Crystal & Symmetry & System & Functional & Remark & Result & measured \\
\hline
orthorhombic In$_{4}$PAs$_{2}$Sb & Pmm2 & - & WC & - & calculated highest occupied to lowest unoccupied eigenvalue gap 0.000 eV & - \\
monoclinic SnAlY$_{2}$Ge$_{2}$ & C2/m & (100) face, 15.6 Å thick film & PBE & - & surface formation energy 1.1 J/m^2 & - \\
monoclinic YNbO$_{4}$ (yttrium orthoniobate) & P2/c & neutral interstitial F atom ($\mathrm{F_{i}}$), supercell size: 24 atoms & r2SCAN & - & net spin magnetisation per cell 0.914 μ_B; largest local magnetic moment (spin contribution) 0.159 μ_B & - \\
monoclinic ZnSn$_{5}$O$_{6}$ & Pm & - & r2SCAN+D3(BJ) & - & direction-averaged hole mass m$_{h}$ (harmonic mean) 0.766 mₑ & - \\
IrCuAl4 & R-3m & - & PET-OMAD-S (machine-learned potential) & - & volume per atom 16 Å^3/atom & - \\
orthorhombic HfSrSb$_{2}$Te$_{2}$ & Pmm2 & neutral native Hf interstitial ($\mathrm{Hf_{i}}$), (100) biaxial strain ε = -0.75% (indexed on the ordered crystal's axes), 24 atoms per cell, elemental reference states & SevenNet-l3i5 (machine-learned potential) & - & formation energy E$_{f}$ 0.1 eV & - \\
trigonal CrNbHfN$_{3}$ & P3m1 & O substitutional on N ($\mathrm{O_{N}}$) (next to 3 Hf and 3 Nb), 1 of 12 replaced & PBE & doubtful: the cells may differ in a second way, such as a distortion that only some of them made, so their differences needn't come from the stated change & near-Fermi-level density of states (DOS, window half-width ≈ 0.4 eV) 0.357 states/eV per atom; spin polarization ratio near the Fermi energy -8.53 %; net spin magnetisation per cell 8.833 μ_B; largest local magnetic moment (spin contribution) 2.104 μ_B & - \\
orthorhombic PdCo & Pmmn & (100) face, 9.2 Å thick film & LDA & - & work function 4.5 eV & - \\
monoclinic VTaO$_{5}$ & P2$_{1}$/m & two-dimensional (2D) nanosheet, 1-layer & PBE & doubtful: it includes the strain energy of another functional's geometry & enthalpy of formation -2.5 eV per atom & - \\
trigonal Al$_{2}$TaTi$_{5}$C$_{4}$ & P3m1 & - & PBEsol & - & unit-cell edge length a 3.064 angstrom; c-axis length 18.50 angstrom & - \\
NbGe2 & P3212 & neutral Ge vacancy, 27-atom cell, Nb-rich & vdW-DF-cx & doubtful: it includes the strain energy of another functional's geometry & formation energy E$_{f}$ 1.2 eV & - \\
rhombohedral Ta$_{4}$ZrC$_{5}$ & R-3m & - & vdW-DF-C09 & doubtful: it includes the strain energy of another functional's geometry & enthalpy of formation -0.8 eV per atom & - \\
CoNiCu2 & I-4m2 & (100) surface, 5.3 Å film & PBEsol & - & work function 4.8 eV & - \\
tetragonal WGeSi & I4mm & (110) face, 13.9 Å thick film & r2SCAN & - & work function 4.3 eV & - \\
rhombohedral ZnAg$_{4}$MgLi$_{2}$ & R-3m & - & PBE & - & near-Fermi-level density of states (DOS, window half-width ≈ 0.2 eV) 0.304 states/eV per atom; Voigt–Reuss–Hill shear modulus 17.91 GPa; polycrystalline Young's modulus (Hill) 48.79 GPa; single-crystal elastic constant C11 98.68 GPa; single-crystal elastic constant C12 45.88 GPa; single-crystal elastic constant C13 33.21 GPa & - \\
rhombohedral Al$_{2}$InScO$_{6}$ & R3 & - & PBE & - & volume per atom 10 Å^3/atom & - \\
monoclinic ordered In0.5Ga0.25Al0.25P & Cm & substitutional carbon impurity at the phosphorus site (C_{P}) (site 4 of 8), 12.5% C & PBEsol & - & unit-cell edge length a 25.90 angstrom; unit-cell parameter b 3.831 angstrom; c-axis length 6.870 angstrom; mean dopant–neighbour distance over the 4 closest atoms 2.118 angstrom; change in average atomic volume -6.457 % & - \\
monoclinic ordered Mg$_{0.4}$Zn$_{0.6}$S & Cm & neutral vacancy on the Zn sublattice ($\mathrm{V_{Zn}}$) (site 2 of 3), 30-atom host supercell, chemical potentials taken from the elemental phases & r2SCAN & - & formation energy E$_{f}$ 4.8 eV & - \\
rhombohedral ordered KCl$_{0.5}$Br$_{0.5}$ & R-3m & (11-20) face, 4.5 Å thick film & HSE06@PBE & - & VBM depth below vacuum 6.8 eV & - \\
BiSbS3 & C2/m & - & PET-OMat-S+D3(BJ) (machine-learned potential) & - & volume per atom 24 Å^3/atom & - \\
orthorhombic PtIrGe$_{2}$ & Pmc2$_{1}$ & (010) face, 6.3 Å thick film & PBE & - & surface formation energy 1.6 J/m^2 & - \\
monoclinic Ni$_{2}$MoHfSi$_{8}$ & P2/m & - & PET-OMat-S (machine-learned potential) & - & volume per atom 15 Å^3/atom & - \\
trigonal Zn$_{2}$Cd$_{2}$S$_{3}$Te & P3m1 & (11-20) face, 4.0 Å thick film & PBEsol & - & electron affinity χ 3.4 eV & - \\
MoRuSi & F-43m & - & PET-OMat-S (machine-learned potential) & - & volume per atom 16 Å^3/atom & - \\
monoclinic ordered Ta$_{0.5}$Nb$_{0.5}$Al$_{3}$ & C2/m & (010) face, 9.6 Å thick film & PBE & - & work function 4.4 eV & - \\
orthorhombic CrAs (chromium monoarsenide) & Pnma & (010) face, 7.2 Å thick film & PBEsol & doubtful: it includes the strain energy of another functional's geometry & surface formation energy 1.5 J/m^2 & - \\
orthorhombic ordered W$_{0.5}$Mo$_{0.5}$ & Cmmm & (100) face, 7.9 Å thick film & PBE & doubtful: it includes the strain energy of another functional's geometry & surface formation energy 3.7 J/m^2 & - \\
rhombohedral ordered GeS$_{1.5}$Se$_{0.5}$ & R-3m & - & r2SCAN & - & calculated electronic band gap 0.2 eV & - \\
orthorhombic Sn$_{3}$Si$_{3}$C$_{2}$Ge$_{4}$ & Pmm2 & As substitutional on Ge ($\mathrm{As_{Ge}}$) (site 4 of 4), 25% As doping & r2SCAN & - & unit-cell edge length a 3.869 angstrom; unit-cell parameter b 3.846 angstrom; c-axis length 16.30 angstrom; mean dopant–neighbour distance over the 4 closest atoms 2.537 angstrom; change in average atomic volume 0.861 % & - \\
2H-stannic sulfide & P-3m1 & two-dimensional (2D) nanosheet, 1-layer & vdW-DF-cx & - & calculated smallest valence-to-conduction band gap at the same k-point 1.812 eV & bulk SnS2 (P-3m1): smallest direct gap = 2.88 eV (optical measurement) \\
rhombohedral MnFeSSe & R3m & - & SevenNet-l3i5 (machine-learned potential) & - & volume per atom 14 Å^3/atom & - \\
AlAu$_{2}$ & - & film with its surfaces parallel to the (110) planes, approx. thickness 9 Å, Zn instead of the outermost Al & LDA & - & average nearest-neighbor distance 2.680 angstrom; distance between the outermost atomic planes 7.064 angstrom; substituent–host NN distance in the slab 2.711 angstrom & - \\